DFT results

When MgWCl6 in R-3, no. 148 is calculated with HSEsol, the volume is 21.9 Å³/atom.

When thallium(I) orthovanadate (Tl3VO4) in Imm2, no. 44 is calculated with MACE-MPA-0 (machine-learned potential), the volume is 22.1 Å³/atom.

When InAl3P2Sb2 in C2, no. 5 is calculated with r2SCAN, the volume is 25.8 Å³/atom.

When NbMoSi4 in C2/m (at 6 GPa) is calculated with HSE06, the volume is 13.5 Å³/atom.

When Ga2TeS in P6_3mc, no. 186 is calculated with PET-OMat-S+D3(BJ) (machine-learned potential), the volume is 25.6 Å³/atom.

When ZrNi4Ag in F-43m, no. 216 ((001) biaxial strain, ε = -1.2%) is calculated with LDA, the volume is 12.2 Å³/atom.

We ran LDA on NbW3S8 in R-3m, no. 166 and found that its volume is 17.1 Å³/atom.

We ran GFN1-xTB (tight binding) on AlB3N4 in P-4m2 (+3.6% biaxial strain in the (001) plane) and found that its volume is 7.5 Å³/atom.

We ran SevenNet-0 (machine-learned potential) on Sc3Zn2In in P4/mmm, no. 123 and found that its volume is 20.2 Å³/atom.

When potassium orthovanadate (K3VO4) in I-42m, no. 121 ((001) biaxial strain, ε = +2%) is calculated with LDA, the volume is 18.8 Å³/atom. When unstrained K3VO4 (I-42m) is measured, the volume is 17.82 Å³/atom (diffraction).

We ran HSE06 on Cu3AsS4 in P-43m, no. 215 (uniaxial strain ε = +1% along [110]) and found that its volume is 18.5 Å³/atom. Experiment gives unstrained Cu3AsS4 (Pmn21) a volume of 18.46 Å³/atom (diffraction).

When Rh2Zr3Cd in Fmmm, no. 69 is calculated with PBEsol, the volume is 20.8 Å³/atom.

When HfPtSi in F-43m, no. 216 (10 GPa) is calculated with r2SCAN, the volume is 17.7 Å³/atom. When HfPtSi (Pnma) at ambient pressure is measured, the volume is 15.91 Å³/atom (diffraction).

When HfZrB4 in Immm, no. 71 is calculated with PBEsol, the volume is 9.9 Å³/atom.

We ran PBEsol on KRhSe2 in R3m (+3% biaxial strain in the (0001) plane) and found that its volume is 23.2 Å³/atom.

We ran PBEsol on Pb4Ge3Sn in R3m, no. 160 and found that its volume is 33.1 Å³/atom.

When aluminum monoxide (AlO) in Immm, no. 71 is calculated with r2SCAN, the volume is 12.5 Å³/atom.

When omega-titanium (uniaxial strain ε = +1.2% along [1-100]) is calculated with SG4, the volume is 16.6 Å³/atom. Experiment gives unstrained Ti (P63/mmc) a volume of 17.64 Å³/atom (diffraction).

When NiGe2 in Pnnm is calculated with r2SCAN+rVV10, the volume is 15.2 Å³/atom.

We ran TM on ScCo3B2 in P6/mmm (+1% uniaxial strain along [11-20]) and found that its volume is 10.0 Å³/atom. In experiments on unstrained ScCo3B2 (P6/mmm), the volume is 10.27 Å³/atom (diffraction).

When CuSc2CrO6 in C2/m, no. 12 is calculated with r2SCAN, the volume is 10.8 Å³/atom.

When Pt2Pd3Cu in P4/mmm, no. 123 is calculated with HSE06, the volume is 14.5 Å³/atom.

When TlPd5As in P4/mmm is calculated with PBEsol, the volume is 16.1 Å³/atom.

We ran PET-OMat-S (machine-learned potential) on chalcopyrite CdGeP2 in I-42d (-0.5% uniaxial strain along [001]) and found that its volume is 23.1 Å³/atom. In the lab, unstrained CdGeP2 (I-42d) shows a volume of 22.15 Å³/atom (diffraction).